Q: What does SCAN0 give for BiSbTe₂Se₂ (No. 8)?
A: The theoretical Eg (direct) is 1.675 eV.

Q: What does revM06 give for MgCd₃Zn₂S₆ (No. 156) (-3% biaxial (112̄0) strain at constant perpendicular cell length)?
A: The theoretical Eg (direct) is 4.079 eV.

Task: estimate the DD-RSH-CAM result for C₁₂H₁₂N₂Te₂ (No. 2) (under uniaxial strain of +2.4% in the [001] direction).
Answer: theoretical Eg (direct) 3.117 eV

Task: estimate the MS-PBEl result for ordered Rb₀.₅K₀.₅ClF₆ (No. 148) (+2% biaxial strain parallel to (112̄0)).
Answer: theoretical Eg (direct) 3.600 eV

Q: What does vdW-DF-C09 give for wurtzite ZnTe (P63mc)?
A: The theoretical Eg (direct) is 1.443 eV.
In experiments on ZnTe (P63mc), the band gap is 2.3 eV (nanostructure, micro-photoluminescence of single nanowires at room temperature).

Q: What does N12 give for ordered In₀.₅Al₀.₅S₀.₂₅Te₀.₇₅ (No. 156) (+2% biaxial (0001) strain at constant perpendicular cell length)?
A: The theoretical Eg (direct) is 0.461 eV.

Q: What does HSE06 hybrid DFT give for CsLiZnS2 (I-4m2)?
A: The theoretical Eg (direct) is 3.722 eV.

Task: estimate the DD-PBE0 result for CdAl4Sb4Se (R3m).
Answer: theoretical Eg (direct) 1.273 eV

Q: What does HSE06+D3 give for XeF₄ (No. 87) (under 2 GPa pressure)?
A: The theoretical Eg (direct) is 5.204 eV.

Q: What does MGGAC give for Ga₂Al₅P₄As₃ (No. 160) (using the In₂Al₅P₄As₃ cell parameters)?
A: The theoretical Eg (direct) is 2.592 eV.

Task: estimate the DD-r²SCANH result for InAl₅As₄P₂ (No. 156) (under 4 GPa pressure).
Answer: theoretical Eg (direct) 2.799 eV and median photon energy of the optical transitions 5.587 eV

Q: What does HSE06 hybrid DFT give for SrSnS₂ (No. 26)?
A: The theoretical Eg (direct) is 0.402 eV and the harmonic mean of the directional hole effective masses is 0.095 m0.

Task: estimate the rVV10 result for CSe₂ (No. 136) (shear strain of +0.75% between the [110] and [001] directions).
Answer: theoretical Eg (direct) 1.968 eV

Task: estimate the rVV10 result for C6N6O3 (P21) (at 4 GPa).
Answer: theoretical Eg (direct) 2.621 eV

Task: estimate the HSEsol result for Li₂CaPH (No. 63).
Answer: theoretical Eg (direct) 2.304 eV

Task: estimate the evGW0@r²SCAN result for CsLiO2 (C2/c) (remark: doubtful: the step to a band edge, which was taken from another method's bands, may not hold here).
Answer: theoretical Eg (direct) 5.224 eV

Task: estimate the HSE06+D3(BJ) result for C14H12N2Se4 (P-1) (at 2 GPa).
Answer: theoretical Eg (direct) 1.176 eV

Task: estimate the DFT-LDA result for SnS₂O₈ (No. 12).
Answer: theoretical Eg (direct) 2.952 eV

Q: What does N12 give for ordered ZrS₁.₅Se₀.₅ (No. 6)?
A: The theoretical Eg (direct) is 0.948 eV.

Q: What does DSH give for C30H12O4 (P-1)?
A: The theoretical Eg (direct) is 2.705 eV.
In experiments on C30H12O4 (P-1), the optical gap is 2.2 eV (film, UV-vis absorption onset).

Q: What does HSE06 hybrid DFT give for PtZr₃S₆Se₂ (No. 166) (under uniaxial strain of -0.8% in the [0001] direction)?
A: The theoretical Eg (direct) is 1.122 eV, the E_strained − E_unstrained is 0.374 meV atom⁻¹ and the σ (uniaxial, tension positive) is -0.571 GPa.

Task: estimate the HSE06 hybrid DFT result for La₃NbO₇ (No. 62) (-2.4% biaxial strain parallel to (100)).
Answer: theoretical Eg (direct) 4.372 eV and harmonic mean of the directional hole effective masses 1.954 m0

Task: estimate the HSE06 hybrid DFT result for CsBi₄Te₆ (No. 12) (+1% biaxial strain parallel to (100)).
Answer: theoretical Eg (direct) 0.845 eV, harmonic mean of the directional hole effective masses 0.262 m0, E_strained − E_unstrained 1.304 meV atom⁻¹ and ⟨σ∥⟩ (tension positive) 0.522 GPa
Measurements on unstrained CsBi4Te6 (C2/m) find a band gap of 0.1 eV (powder, 295 K, infrared diffuse reflectance).

Task: estimate the HSE06+D3(BJ) result for C22H14N2 (P21/c) (at 6 GPa).
Answer: theoretical Eg (direct) 2.572 eV